DFT results

formula  space group  system  theory  remark  calculated band gap Eg [eV]  measured
YFe2AlC  Cmcm  no spin  r2SCAN  -  0.00  -
NdTiTe₃  No. 12  -  HSE06+D3  4f levels left out  0.00  -
YAu₂InSe₅  No. 2  -  r²SCAN+rVV10  -  0.43  -
Co3(AsO4)2  Amm2  -  r²SCAN+U  -  2.47  -
SrCoPd  Imma  -  r2SCAN  -  0.00  -
vanadium(V) oxide (V₂O₅)  No. 122  -  GW (G0W0@r²SCAN)  -  4.95  V2O5 (orthorhombic, Pmmn): band gap = 2.24 eV (semiconducting state, below transition temperature)
Li3MgNi3RuO8  Cmm2  -  r²SCAN+U  -  0.52  -
Li4MgMnN4  I-42m  -  r²SCANh  -  0.64  -
LiAlHO  Pm  no spin  r²SCAN+rVV10  -  0.00  -
Ba2SnGeO6  R-3m  -  r2SCAN  -  0.65  -
Ni₃Cu  No. 139  -  r2SCAN  -  0.00  -
SrFeSi₂O₆  No. 60  -  r²SCAN+U  -  3.23  -
W₂Au₃P₅  No. 166  -  r²SCAN+rVV10  -  0.00  -
MgCd₂ZnTe₄  No. 82  -  HSE06  -  2.08  -
MgBe₆C₂N₂  No. 115  -  r2SCAN  -  2.45  -
Ba₂ZnO₃  No. 15  -  HSE06  -  4.41  -
zinc metasilicate (ZnSiO₃)  No. 15  -  HSE06  -  4.60  -
SrO  P63/mmc  -  HSE06  -  4.53  SrO (Fm-3m): band gap = 5.7 eV
Ca3Mg2As2S2  R3m  -  r2SCAN  -  0.78  -
bismuth phosphate (BiPO₄)  No. 63  -  HSE06  -  3.41  BiPO4 (phase not stated): band gap = 3.7 eV
Sn2Sb2Te5  P-3m1  -  r²SCAN+rVV10  -  0.00  -
Na9Fe4Mo5O24(PO4)  R3m  -  r²SCAN+U  -  1.03  -
TiNi₅Ge  No. 2  -  r2SCAN  -  0.00  -
TeO3  Im-3  -  DD-r²SCANH with spin-orbit coupling  -  3.54  TeO3 (R-3c): band gap = 3.1 eV (reanalysis of a published diffuse reflectance spectrum)